Formula  Space group  Case  experiment  Theory  Remark  Result
VMoSi4C6  P3m1  -  -  PBEsol  -  c33 453.1 GPa; c44 84.25 GPa; Poisson's ratio from the Hill-averaged bulk and shear moduli 0.267; longitudinal sound velocity v_l (polycrystalline) 9.518 km/s; v_t (polycrystal) 5.366 km/s; Θ_D (elastic) 802.2 K
LaY2Ga  No. 25  -  -  r2SCAN  doubtful: it relaxed to a cell whose proportions differ from the given one's by over 8%; without LO-TO splitting  highest-frequency Γ mode without LO–TO splitting 154 cm^-1
Ta5Co  No. 65  -  -  PBEsol  -  density of states within about 0.2 eV of the Fermi energy 0.757 states/eV per atom; spin polarization near the Fermi level 5.08 %; G_Hill 75.74 GPa; polycrystalline Young's modulus (Hill) 203.3 GPa; largest atomic spin magnetic moment 0.669 μB; Poisson's ratio from the Hill-averaged bulk and shear moduli 0.342
hcp Rh  P63/mmc  at 8 GPa  Rh (Fm-3m) at ambient pressure: volume = 13.75 Å³/atom (diffraction)  PET-OMAD-S (machine-learned potential)  -  volume per atom 13.1 Å3/atom
Ag2ZnPbSe4  I-42m  at 3 GPa  -  optB88-vdW  -  density of states within about 0.2 eV of the Fermi energy 0.339 states/eV per atom
LuCuO2  No. 194  biaxially strained by -1.5% in the (10-10) plane  -  MS0  -  calculated energy gap 2.72 eV
NbWC  No. 156  -  -  PBEsol  -  Θ_D (elastic) 511.7 K
ZrAlN2  No. 141  using the NbAlN2 cell parameters  -  r2SCAN  -  electron-phonon resistivity at 300 K 14.3 micro-ohm cm